DFT results

At the MEAM (force field) level, MnFeCo₆ [P4/mmm] shows a c44 of 103.0 GPa, a Poisson's ratio (Voigt–Reuss–Hill average) of 0.329, a longitudinal wave velocity of the polycrystalline aggregate of 5.950 km/s, a speed of sound (shear waves, polycrystal) of 3.006 km/s and a Debye characteristic temperature from elastic data of 447.9 K. At the PET-OMat-S (machine-learned potential) level, La₂O₃ [P3̄m1] (on the lattice of Y2O3) shows a c44 of 95.83 GPa, a Poisson's ratio (Voigt–Reuss–Hill average) of 0.379, a longitudinal wave velocity of the polycrystalline aggregate of 6.405 km/s, a speed of sound (shear waves, polycrystal) of 2.825 km/s and a Debye characteristic temperature from elastic data of 396.4 K. At the PET-OMAD-S (machine-learned potential) level, CsPbClBr₂ [P4/mmm] shows a c44 of 3.39 GPa. According to DFT (PBE), CuCa₂GaSe₄ [I4̄2m] has a c44 of -0.05 GPa. At the PET-OMat-S (machine-learned potential) level, Ga₃Al₃As₅Sb [P3m1] shows a c44 of 30.42 GPa. According to SevenNet-0 (machine-learned potential), YNbInC [P6₃mc] has a c44 of 35.39 GPa. At the PET-OMAD-S (machine-learned potential) level, Cd2AsCl [R3m] shows a c44 of 4.57 GPa, a Poisson's ratio (Voigt–Reuss–Hill average) of 0.372, a longitudinal wave velocity of the polycrystalline aggregate of 2.902 km/s, a speed of sound (shear waves, polycrystal) of 1.310 km/s and a Debye characteristic temperature from elastic data of 143.2 K. According to DFT (PBEsol), Rh₂Bi [Fm3̄m] has a c44 of 38.77 GPa, a Poisson's ratio (Voigt–Reuss–Hill average) of 0.387, a longitudinal wave velocity of the polycrystalline aggregate of 4.143 km/s, a speed of sound (shear waves, polycrystal) of 1.778 km/s and a Debye characteristic temperature from elastic data of 223.6 K. According to DFT (PBEsol), ThNi2 [P6/mmm] has a c44 of 20.00 GPa. According to PET-OMat-S (machine-learned potential), AuPO₂ [R3̄m] has a c44 of 20.90 GPa, a Poisson's ratio (Voigt–Reuss–Hill average) of 0.381, a longitudinal wave velocity of the polycrystalline aggregate of 4.322 km/s, a speed of sound (shear waves, polycrystal) of 1.896 km/s and a Debye characteristic temperature from elastic data of 268.5 K. At the DFT (PBEsol) level, chalcopyrite ZnSnAs₂ [I4̄2d] (remark: doubtful) shows a c44 of 38.27 GPa, a Poisson's ratio (Voigt–Reuss–Hill average) of 0.293, a longitudinal wave velocity of the polycrystalline aggregate of 4.260 km/s, a speed of sound (shear waves, polycrystal) of 2.305 km/s and a Debye characteristic temperature from elastic data of 261.6 K. In experiments on it, the transverse speed of sound is 2.49 km/s and the Debye temperature is 271 K (chalcopyrite, calorimetric, 0 K value, low-temperature specific heat). At the rev-vdW-DF2 level, InN shows a c44 of 45.27 GPa, a Poisson's ratio (Voigt–Reuss–Hill average) of 0.321, a calculated Vickers hardness (empirical relation) of 7.772 GPa, a longitudinal wave velocity of the polycrystalline aggregate of 5.375 km/s, a speed of sound (shear waves, polycrystal) of 2.760 km/s and a Debye characteristic temperature from elastic data of 366.5 K. As measured, it has a Vickers hardness of 11.2 GPa and a Debye temperature of 660 K (wurtzite, calorimetric, calorimetry). As measured, InN (P63mc) has a C44 of 55 GPa (film, grazing-incidence inelastic x-ray scattering). According to DFT (PBE), Li₂LaIn [Fm3̄m] has a c44 of 26.60 GPa, a Poisson's ratio (Voigt–Reuss–Hill average) of 0.220, a longitudinal wave velocity of the polycrystalline aggregate of 3.890 km/s, a speed of sound (shear waves, polycrystal) of 2.330 km/s and a Debye characteristic temperature from elastic data of 271.4 K. According to MACE-MPA-0+D3(BJ) (machine-learned potential), Lu₂GaInO₆ [P6̄m2] has a c44 of 84.50 GPa, a Poisson's ratio (Voigt–Reuss–Hill average) of 0.322, a longitudinal wave velocity of the polycrystalline aggregate of 5.556 km/s, a speed of sound (shear waves, polycrystal) of 2.850 km/s and a Debye characteristic temperature from elastic data of 405.8 K. At the DFT (PBE) level, β-MoSi₂ shows a c44 of 141.9 GPa. According to MACE-MPA-0 (machine-learned potential), TiCo₆Si₂Ge₄ [P6̄m2] has a c44 of 81.15 GPa.